Simulation summary

| Formula | Space group | Case | Theory | Remark | Result | observed |
|---|---|---|---|---|---|---|
| AgCuAl2Te4 | I-42m | - | GAM | - | bulk modulus B 37 GPa | - |
| AuB | I4/mmm | - | PBEsol | - | lowest Γ-point phonon frequency excluding acoustic modes (imaginary reported as negative) 76.93 1/cm; phonon-limited basal-plane resistivity at room temperature 12.92 micro-ohm cm; phonon-limited resistivity along the c axis at room temperature 26.67 micro-ohm cm; electron-phonon interaction constant lambda 0.622; 300 K electron mean free path 7.100 nm | - |
| LaSc3S4 | Pm-3m | +0.75% biaxial strain in the (001) plane | SCAN+rVV10 | - | mean atomic volume 20.2 Å³/atom | - |
| 3R-WS2 | R3m | sheared by +3% between the [1-100] and [11-20] axes | PET-OMAD-S+D3(BJ) (machine-learned potential) | - | total energy per atom referenced to zero strain 4.659 meV per atom; shearing stress 3.028 GPa | - |
| RuPSe | P21/c | - | BLYP | - | calculated Eg^dir 0.842 eV | - |
| B2 CoAl | Pm-3m | sheared by +4.5% between the [001] and [110] axes | MEAM (force field) | without LO-TO splitting | highest phonon wavenumber at q = 0 (without LO–TO splitting) 345 1/cm | - |
| ordered Al0.75Ga0.25O | P1 | - | HSE06 | - | calculated Eg 3.38 eV | - |
| Cd4Sn2SeTe5 | P3m1 | - | MACE-MPA-0 (machine-learned potential) | - | mean atomic volume 29.3 Å³/atom | - |
| Cd4SSeTe2 | R3m | +0.5% biaxial strain in the (0001) plane | HSE06 | - | (0001) out-of-plane strain -0.393 % | - |
| Sc4SnO2Se | P-6m2 | - | PBEsol | - | ρ(300 K) 30.3 micro-ohm cm | - |
| BaCa2La | P4/mmm | - | PET-OMAD-S (machine-learned potential) | - | bulk modulus B 16 GPa | - |
| YScSe2 | R-3m | - | PBEsol+SOC | doubtful: it includes the strain energy of another functional's geometry | E_f -1.75 eV per atom | - |
| β-ZnMoO4 | - | biaxially strained by -4.5% in the (100) plane | PET-OMat-S (machine-learned potential) | without LO-TO splitting | highest phonon wavenumber at q = 0 (without LO–TO splitting) 813 1/cm | unstrained ZnMoO4 (P2/c): highest zone-centre phonon = 878 cm⁻¹ (powder, FT-Raman) |
| HfZrTi2S8 | P3m1 | - | r2SCAN | - | calculated Eg 0.51 eV | - |
| Ag3PS4 | P-43m | - | HSE06 | - | calculated Eg 1.15 eV | Ag3PS4 (Pmn21): band gap = 2.43 eV (powder, diffuse reflectance) |
| KGdTe2 | R-3m | uniaxial strain ε = +0.8% along [0001] | PBEsol | - | calculated Eg 0.70 eV | - |
| Li2ScTlS2Se2 | P1 | - | r2SCAN | - | mean atomic volume 25.1 Å³/atom | - |
| Ta3S2 | I4/mmm | - | WC | - | density of states within about 0.2 eV of the Fermi energy 0.457 states/eV per atom | - |
| WTi2C3 | Cm | - | optB88-vdW | - | density of states within about 0.2 eV of the Fermi energy 0.505 states/eV per atom | - |
| Sc2InAlN4 | Pm | +1.5% biaxial strain parallel to (010), zero out-of-plane strain | evGW@r²SCAN | - | calculated Eg^dir 3.152 eV | - |
| InAl3Ga2N6 | Cm | biaxially strained by +1.5% in the (001) plane | HSE06 | - | calculated Eg^dir 3.498 eV | - |
| Zr5Nb3 | P4/mmm | - | WC | doubtful: it includes the strain energy of another functional's geometry | E_f 0.10 eV per atom | - |
| HfRuIrGa | F-43m | - | PET-OMAD-S (machine-learned potential) | - | speed of sound (longitudinal, polycrystalline) 4.898 km s⁻¹; transverse acoustic velocity vT in polycrystalline form 2.642 km s⁻¹; Debye temperature from elastic wave velocities 355.4 K | - |
| CdGaSbSe | R3m | - | MVS | - | electron effective mass 0.16 mₑ | - |
| BaSr2Tl3S3Cl3 | Cm | - | rVV10 | - | electron effective mass 0.32 mₑ | - |
| ScNiCuZn | F-43m | - | PET-OMat-S (machine-learned potential) | - | mean atomic volume 14.3 Å³/atom | - |
| Ag8B3C | Pm-3m | - | HSE06 | doubtful: it includes the strain energy of another functional's geometry | E_f 1.11 eV per atom | - |
| MoCl6 | P-31m | pressurized to 2 GPa | rSCAN | - | calculated Eg 1.05 eV | - |
| Al2PAs | R3m | +0.75% biaxial strain in the (0001) plane | RS-DDH | - | calculated Eg^dir 2.878 eV | - |
| Ag4SiGeSe6 | Cm | with the lattice vectors of Ag4SiGeS6 | MACE-MPA-0 (machine-learned potential) | without LO-TO splitting | highest phonon wavenumber at q = 0 (without LO–TO splitting) 462 1/cm | - |
| LaY3Sb2Se2 | Pm | biaxially strained by -1% in the (100) plane | r2SCAN | - | mean atomic volume 27.8 Å³/atom | - |
| KCsO | P4/nmm | - | revPBE0 | - | calculated Eg 3.19 eV | - |